We ran r2SCANh on orthorhombic AgNbO3 (space group Pbcm) and found that its calculated least direct gap is 3.01 eV, its density is 6.79 g/cm³ and its energy above competing phases is 10 meV/atom. Measurements on it find a band gap of 2.8 eV (polycrystal, UV-vis absorption). Measurements on AgNbO3 (perovskite type) find a density of 6.782 g/cm³ (X-ray cell volume).
We ran HSE06 hybrid DFT on Ca2Mn3O8 (space group R-3m) and found that its calculated least direct gap is 3.50 eV.
We ran HSE06 hybrid DFT on HfS2Se2Zr (space group P3m1) and found that its calculated least direct gap is 2.04 eV.
When Ag2Cl6Pd (space group C2/m) is calculated with HSE06 hybrid DFT, the calculated least direct gap is 1.04 eV.
We ran BEEF-vdW on AgCrSe2 (space group P6_3mc) and found that its calculated least direct gap is 0.64 eV. Experimentally, AgCrSe2 (R3m) has a smallest direct gap of 0.84 eV (film, 100 nm, optical absorption edge).
When Cs3S2Se (space group P-62m) is calculated with HSE06 hybrid DFT, the calculated least direct gap is 2.27 eV.
When In2Te4Zn (space group I-4) is calculated with HSE06 hybrid DFT, the calculated least direct gap is 1.71 eV, the density is 5.55 g/cm³ and the energy above competing phases is -25 meV/atom. Experimentally, it has a smallest direct gap of 1.87 eV (reflectivity) and a density of 5.83 g/cm³ (defect chalcopyrite).
When BCu2GaS4 (space group I-42m) is calculated with HSE06 hybrid DFT, the calculated least direct gap is 1.91 eV, the density is 4.24 g/cm³ and the energy above competing phases is 44 meV/atom.
We ran HSE06 hybrid DFT on ClO3ScSr2 (space group P4/nmm) and found that its calculated least direct gap is 5.79 eV.
We ran HSE06 hybrid DFT on O6RbTaTe (space group Imma) and found that its calculated least direct gap is 4.56 eV.
We ran HSE06 hybrid DFT on BaC2CaO6 (space group R32) and found that its calculated least direct gap is 6.44 eV, its density is 3.44 g/cm³ and its energy above competing phases is 17 meV/atom. As measured, BaC2CaO6 (barytocalcite, P21/m) has a density of 3.65 g/cm³.
We ran r2SCAN+D4 on Cl2H7O5P3 (space group P1) and found that its calculated least direct gap is 4.98 eV.